Simulation summary

[DFT (LDA)] hcp Ru, at 7.5 GPa: mean atomic volume = 13 Å^3/atom [experimental value: Ru (P63/mmc) at ambient pressure: volume 13.57 Å³/atom (diffraction)]
[rVV10] SnGe3S2Se2 (Pm): formation enthalpy = -0.4 eV atom⁻¹
[PBE+D3(BJ)] ReW2TaSe8 (Pmm2), -0.8% uniaxial strain along [001]: unit-cell edge length a = 3.337 Å, lattice parameter b = 12.46 Å, lattice parameter c = 5.685 Å, ρ_calc = 9.602 g/cm³, average nearest-neighbour interatomic distance = 2.533 Å, minimum distance from Se to its nearest neighbors = 2.513 Å
[HSE06@PBE] AlIn3P2As2 (Cm): calculated minimum vertical band gap = 1.281 eV
[PET-OMat-S (machine-learned potential)] Cu3CoN (R3m): elastic stiffness c11 = 151.4 GPa, elastic stiffness c12 = 147.6 GPa, elastic stiffness c13 = 121.5 GPa, elastic stiffness c33 = 200.4 GPa, elastic stiffness c44 = 7.87 GPa
[DFT (PBE)] MoSSe, two-dimensional (2D) nanosheet: calculated band gap E_g = 1.5 eV
[r²SCAN+D3(BJ)] ZnHgS2 (P3m1) (remark: doubtful: it includes the strain energy of another functional's geometry): formation enthalpy = -0.6 eV atom⁻¹
[DFT (r2SCAN)] NbMnLiO4 (P4322): net spin moment = 0.0 μB per atom
[DFT (PBEsol)] Cu2ZnSnO4 (P-3m1), -1.5% biaxial strain in the (0001) plane: ε_⊥ (normal to the (0001) plane) = 1.053 %
[vdW-DF-cx] PdPtCo2O4 (C2/m), +2% biaxial strain in the (010) plane: near-Fermi-level density of states (DOS, window half-width ≈ 0.2 eV) = 0.226 states/eV per atom
[DFT (r2SCAN)] ZnPt3O6 (Cmmm): longest center-to-vertex distance in the O coordination polyhedron = 2.175 Å
[DFT (PBE)] Al3ScO6 (P-3m1), at 4 GPa: lowest zone-center optical phonon frequency (negative if imaginary) = 139.8 1/cm, average high-frequency dielectric constant = 3.665
[DFT (PBE)] Co2Rh3Nb3 (Pbam): mean atomic volume = 15 Å^3/atom
[DFT (PBEsol)] GaInS2, two-dimensional (2D) nanosheet, -3% biaxial strain in its plane: E_strained − E_unstrained = 17.39 meV per atom, average in-plane stress σ_2D (+ tensile, − compressive) = -3.258 N/m
[PET-OMat-S (machine-learned potential)] Mo3Nb (Cmmm), -1% uniaxial strain along [010]: E_strained − E_unstrained = 1.156 meV per atom, uniaxial normal stress (compression negative) = -2.274 GPa
[PET-MAD-S 1.6 (machine-learned potential)] TiNaKF6 (F-43m) (remark: without LO-TO splitting): highest-frequency Γ mode without LO–TO splitting = 610 1/cm
[DFT (PBEsol)] Cs2PbO3 (Cmcm): formation enthalpy = -1.3 eV atom⁻¹
[DFT (PBE)] BiLiO3 (R-3c), +2% biaxial strain in the (0001) plane, other dimensions held: E_strained − E_unstrained = 6.864 meV per atom, average of the two in-plane principal stresses (tension taken as positive) = 4.581 GPa
[MACE-MPA-0 (machine-learned potential)] Zr4PtZn (C2/m), +2% biaxial strain in the (001) plane: E_strained − E_unstrained = 8.375 meV per atom, average of the two in-plane principal stresses (tension taken as positive) = 3.136 GPa
[DFT (PBEsol)] ScNaSi2O6 (C2/c): formation enthalpy = -2.9 eV atom⁻¹
[LAK] Zr2CaSrO6 (P4/mmm) (remark: doubtful): directionally averaged hole effective mass (harmonic mean) = 1.322 m_0
[rev-vdW-DF2] Mo2SSe3 (Imm2): effective mass of electrons = 0.59 m_0
[DFT (PBE)] beta-GaN, at 4 GPa: mean atomic volume = 12 Å^3/atom [experimental value: GaN (P63mc) at ambient pressure: volume 11.52 Å³/atom (diffraction)]
[DFT (r2SCAN)] PbBr2, sheet: lowest zone-center optical phonon frequency (negative if imaginary) = 65.56 1/cm
[DFT (r2SCAN)] GeSi2C3 (P63mc): compression modulus = 215 GPa
[DFT (PBEsol)] TeMoO6, two-dimensional (2D) nanosheet, +3% biaxial strain in its plane (remark: doubtful): electron affinity χ = 7.5 eV
[PET-OMat-S+D3(BJ) (machine-learned potential)] CaSrK5P3 (I-4m2): mean atomic volume = 31 Å^3/atom
[PBE+D3(BJ)] HfSnCl8 (P2): calculated minimum vertical band gap = 2.422 eV
[DFT (PBE)] WK2Cl6 (Fm-3m), at 1 GPa: total density of states (TDOS) at E_F = 1.374 states/eV per atom
[GW (G0W0 from PBE)] BN (P-6m2), started as P-6m2: calculated minimum vertical band gap = 5.948 eV [experimental value: BN (hexagonal (h-BN), P63/mmc): smallest direct gap 6.45 eV (film, doped, 300 K, photocurrent excitation spectroscopy)]
[PET-OMAD-S (machine-learned potential)] TaNbC2 (Pmm2) (remark: without LO-TO splitting): highest-frequency Γ mode without LO–TO splitting = 543 1/cm
[DFT (PBE)] PdCoNi (P3m1): mean atomic volume = 13 Å^3/atom